Simulation summary

| crystal | symmetry | functional | result | experiment |
|---|---|---|---|---|
| GeC2N2Se2 | P-1 | r²SCAN+rVV10 | density 3.310 g/cc; nearest-neighbor distance averaged over all atoms 1.457 Å; lattice parameter a 4.877 Å; lattice constant b 5.651 Å; cell length c 10.64 Å; average Ge-site bond length (2 nearest neighbors) 1.982 Å | - |
| NaInO2 | R-3m | GGA-PBEsol | density 5.659 g/cc; nearest-neighbor distance averaged over all atoms 2.267 Å; lattice parameter a 3.245 Å; cell length c 16.39 Å; average O-site bond length (6 nearest neighbors) 2.324 Å | a = 3.235 Å (rhombohedral delafossite, hexagonal setting) |